Calculated properties

compound, space group, system, measured, theory, remark, result
SiS2, #154, -, "SiS2 (bulk chain structure of edge-sharing tetrahedra, Ibam): highest zone-centre phonon = 630 cm⁻¹ (Raman)", r2SCAN+D3(BJ)-ATM, without LO-TO splitting, highest phonon wavenumber at q = 0 (without LO–TO splitting) 549 cm⁻¹
HfPd5Zn, #123, -, -, PBEsol, -, second-order elastic constant C33 197.2 GPa; second-order elastic constant C44 81.70 GPa; ν_H 0.332; polycrystalline longitudinal sound velocity 4.587 km s⁻¹; shear sound speed (polycrystalline) 2.299 km s⁻¹; Debye temperature from elastic constants 306.4 K
AgHg2InSe4, #121, biaxially strained by -2% in the (001) plane, -, r2SCAN, -, out-of-plane strain normal to (001) 3.037 %
FeSb2, #58, -, Debye temperature = 327 K, r2SCAN, -, polycrystalline shear modulus in the Voigt-Reuss-Hill approximation 87.93 GPa; Hill-averaged Young's modulus 209.5 GPa; ν_H 0.191; polycrystalline longitudinal sound velocity 5.245 km s⁻¹; shear sound speed (polycrystalline) 3.240 km s⁻¹; Debye temperature from elastic constants 393.4 K
WNi, #123, -, -, LAK, -, mean atomic volume 13.5 A^3/atom
Tl2SnPbSe3, #8, using the Tl2SnPbS3 cell parameters, -, PBEsol, without LO-TO splitting, highest phonon wavenumber at q = 0 (without LO–TO splitting) 171 cm⁻¹
Li2CdI4, #111, -, -, PBEsol, -, bulk modulus K 12 GPa
FeIr7, #225, P = 15 GPa, -, r2SCAN, not the ground state, lowest zone-center optical phonon frequency (negative if imaginary) 95.86 cm⁻¹
KTlH2Cl4, #97, -, -, PET-MAD-S 1.6 (machine-learned potential), -, polycrystalline shear modulus in the Voigt-Reuss-Hill approximation 8.02 GPa; Hill-averaged Young's modulus 20.94 GPa; second-order elastic constant C11 31.64 GPa; second-order elastic constant C12 16.52 GPa; second-order elastic constant C13 12.33 GPa; second-order elastic constant C33 21.19 GPa
ordered InP0.2Sb0.8, #44, -, -, PBEsol, -, polycrystalline shear modulus in the Voigt-Reuss-Hill approximation 22.20 GPa; Hill-averaged Young's modulus 57.37 GPa; ν_H 0.292; Vickers hardness (empirical model) 3.352 GPa; polycrystalline longitudinal sound velocity 3.684 km s⁻¹; shear sound speed (polycrystalline) 1.997 km s⁻¹
CH4, #217, P = 1 GPa, -, rVV10, doubtful: two programs disagree under rVV10, mean atomic volume 7.7 A^3/atom
Sr2MgZnN, #123, -, -, MACE-MPA-0 (machine-learned potential), -, heat of formation -0.36 eV atom⁻¹
CuCrSe2, #160, P = 15 GPa, -, r2SCAN+rVV10, -, electronic density of states near the Fermi level (within about 0.2 eV) 0.067 states/eV per atom; degree of spin polarisation around E_F 67.92 %; max. atomic spin moment m_s 2.875 Bohr magnetons
Pt7Ga, #225, -, -, OFR2, doubtful: it includes the strain energy of another functional's geometry, heat of formation -0.21 eV atom⁻¹
ZrAuAg2, #139, -, -, PBEsol, -, mass density 11.81 g/cm³; mean nearest-neighbor separation 2.901 Å; a-axis lattice constant 4.216 Å; lattice parameter c 7.969 Å; average nearest-neighbor distance at the 12-coordinate Zr site 2.928 Å
BeCdZn2Te4, #115, -, -, PET-OMat-S (machine-learned potential), -, mean atomic volume 29.3 A^3/atom